PW91 gives cubic PbSi [F-43m, no. 216] a volume of 30.8 Å³ per atom.
GGA-PBE predicts that tetragonal CFeMn2Sn [P4/mmm, no. 123] has a formation energy of -0.03 eV per atom.
Experiment gives unstrained Ag3Sb (Pmm2) a volume of 18.69 Å³/atom (diffraction). r²SCAN predicts that dyscrasite (Ag3Sb) [Pmm2, no. 25] (-1.6% uniaxial strain along [100]) has a volume of 19.6 Å³ per atom.
SevenNet-0 (machine-learned potential) predicts that monoclinic NaSb2Se4Tl [C2/m, no. 12] (+1% uniaxial strain along [001]) has an energy relative to the unstrained cell of 0.219 meV/atom and a uniaxial stress, positive in tension of 0.247 GPa.
HSE06@PBE gives GeSi2O6 [C2] (on the lattice of SnSi2O6) a computed smallest direct gap of 6.262 eV.
When MgO (NaCl type, Fm-3m) at ambient pressure is measured, the electronic permittivity is 2.95 (infrared reflectivity oscillator fit). When MgO (periclase, Fm-3m) at ambient pressure is measured, the refractive index is 1.74 (visible light). GGA-PBE predicts that MgO (magnesium oxide) (at 10 GPa) has a mean electronic relative permittivity of 3.156, a long-wavelength refractive index (mean over directions) of 1.777 and a birefringence (extraordinary less ordinary index) of 0.000.
r²SCAN gives orthorhombic C2Ge2TaZr3 [Cmm2, no. 35] a volume of 20.3 Å³ per atom.
GGA-PBE predicts that tetragonal S5TaV [I4mm, no. 107] has a density of states within about 0.2 eV of the Fermi level of 0.609 states/eV per atom.